Simulation summary

rock salt PbTe / PBE / longitudinal sound velocity vl (polycrystalline) 3.009 km/s / vt (polycrystal) 1.748 km/s / Debye temperature ΘD from the average sound velocity 176.0 K; vs expt.: longitudinal speed of sound 2900 m/s, or 2.9 km/s (NaCl type), transverse speed of sound 1.6 km/s (NaCl type), Debye temperature 176.7 K (rock salt, 0 K, from elastic constants, ultrasonic wave velocity)
hexagonal Mg6Se2STe3 (P-62m, #189) / PET-OMAD-S (machine-learned potential) / vt (polycrystal) 2.389 km/s / Debye temperature ΘD from the average sound velocity 281.4 K
trigonal TiSSe (P3m1, #156) / MS2 / near-Fermi-level density of states (DOS, window half-width ≈ 0.2 eV) 0.176 states/eV per atom / mean Fermi velocity ⟨vF⟩ 3.549 10⁵ m/s
AuAg3 (Pmmn), (001) surface, 5.0 Å film / PBEsol (remark: doubtful: the k-mesh, or the interpolation on it, may be too coarse) / near-Fermi-level density of states (DOS, window half-width ≈ 0.2 eV) 0.295 states/eV per atom
tetragonal PtRh (P4/mmm, #123) / PBEsol / ρλ along the c-axis 3.081 10⁻¹⁶ Ω m²
monoclinic AlIn5Sb6 (Pm, #6) / PBEsol (remark: doubtful: it includes the strain energy of another functional's geometry) / heat of formation -0.08 eV/atom
(10-10)-oriented hexagonal InAlO3 surface (P6_3/mmc, #194), 11.3 Å film / optB88-vdW / electron affinity (EA) 4.58 eV
SiGeO4 (C2221) / r²SCAN / heat of formation -2.37 eV/atom
trigonal Zr2HfS6 (P-3m1, #164), neutral interstitial H (H_i), 36-atom cell, from the pure elements / PBEsol (remark: doubtful) / formation enthalpy 0.55 eV
GeO2, (001) film, about 9 Å thick, with Se for the outermost O / HSE06 / VBM depth below vacuum 7.07 eV
trigonal SnSi5C6 (P3m1, #156), neutral C antisite on the Si site (C_Si) (site 4 of 5), 36-atom cell, from the pure elements / WC (remark: doubtful: it includes the strain energy of another functional's geometry) / formation enthalpy 4.21 eV
(101)-oriented t-ZrO2 surface, 11.8 Å film / rigid-ion Morse (force field) (remark: doubtful) / surface energy σ 1.58 J/m2; vs expt.: ZrO2 (tetragonal, P42/nmc): mean surface energy 0.9 J/m² (nanostructure, surface enthalpy, nanocrystalline samples, area from XRD crystallite size, oxide melt solution calorimetry)
zinc blende InSb, Fe substituting for In (Fe_In), 1 in 16 / PBEsol+U (remark: doubtful: the moment doesn't fit the electron count, so bands are partly filled on this k-mesh) / net magnetic moment of the simulation cell (spin only) 4.735 μB / maximum site-projected spin moment 3.716 μB
TiNbO4 (Cmmm), (100) surface, 13.2 Å film / PBEsol / near-Fermi-level density of states (DOS, window half-width ≈ 0.2 eV) 0.495 states/eV per atom
tetragonal InTe (I4/mcm, #140), Cd substituting for In (Cd_In) (10-fold site), 1 in 16 / PBEsol (remark: doubtful) / ΔE_sub 0.51 eV
(110)-oriented fcc Cu surface, 5.1 Å film / PBEsol+D3(BJ) / near-Fermi-level density of states (DOS, window half-width ≈ 0.2 eV) 0.358 states/eV per atom
AlSb (R-3m), sheet, 1 layer / r2SCAN+D4 / cleavage energy 0.35 J/m2
CoCuAl3 (P3m1) / EAM (force field) / atomic volume 15.7 Å^3/atom
(100)-oriented orthorhombic In3P2As surface (Imm2, #44), 8.3 Å film / revPBE / VBM depth below vacuum 5.02 eV
(11-20)-oriented trigonal B3AlN4 surface (P3m1, #156), 4.0 Å film / PBEsol / electron affinity (EA) 3.63 eV
TiVO4, sheet / RPBE / maximum site-projected spin moment 0.971 μB
trigonal GaIn2P3 (P3m1, #156), neutral missing In atom (V_In) (site 1 of 2), 24-atom cell / PBEsol / average outward displacement of the defect's nearest neighbors -0.268 angstrom / largest displacement of a host atom 0.299 angstrom
orthorhombic AlIn2N3 (Cmc2_1, #36), neutral In interstitial (In_i), 24-atom cell, from the pure elements / LDA (remark: doubtful: it includes the strain energy of another functional's geometry) / formation enthalpy 7.78 eV
cubic RuNi3Si8 (Pm-3m, #221) / optB88-vdW / atomic volume 14.2 Å^3/atom